[DFT (PBE)] hexagonal titanium diboride: C33 = 448 GPa, C44 = 258 GPa, C66 = 290 GPa [experiment: C33 = 432 GPa (single crystal, dynamic resonance), C44 = 250 GPa (hexagonal, single crystal, 298 K), C66 = 302.7 GPa (resonant ultrasound spectroscopy)]
[rVV10] Heusler CuRh2Sn: atomic volume = 15.4 Å³/atom [experiment: volume = 14.51 Å³/atom (diffraction)]
[PBE0] Y2C electride [R-3m]: atomic volume = 23.0 Å³/atom [experiment: volume = 22.71 Å³/atom (diffraction)]
[DFT (PBE)] bcc cesium: cell parameter a = 6.156 Å [experiment: a = 6.05 Å (bcc)]
[RPBE] NdAlO3 [R-3c]: formation energy per atom = -3.01 eV per atom [experiment: formation enthalpy = -1794.1 kJ/mol (perovskite, 298 K)]
[vdW-DF3-opt2] dicalcium cuprate (Ca2CuO3) [Immm, No. 71]: C33 = 274 GPa, C44 = 104 GPa, C66 = 40.4 GPa
[revPBE] lithium iodate (LiIO3) [P63, No. 173]: cell parameter a = 5.677 Å, unit-cell parameter c = 5.572 Å [experiment: a = 5.481 Å]
[DFT (PBE)] defect stannite HgIn2Te4: K_0 = 22 GPa [experiment: bulk modulus = 29.9 GPa (defect stannite, single crystal, 77 K, ultrasonic)]
[optB86b-vdW] CsCl-type CdTm [Pm-3m, No. 221]: cell parameter a = 3.653 Å [experiment: a = 3.663 Å (CsCl type, 298 K)]
[PBE0] EuMg2Sb2 [P-3m1, No. 164], on the r2SCAN+rVV10 structure: computed electronic band gap = 1.65 eV
[PBE+D3] otavite (CdCO3) [R-3c]: formation energy per atom = -1.39 eV per atom [experiment: formation enthalpy = -750.6 kJ/mol, or -1.556 eV/atom]
[HSE06 hybrid DFT] Tl4Ta2S11 [P-1]: computed lowest direct bandgap = 2.41 eV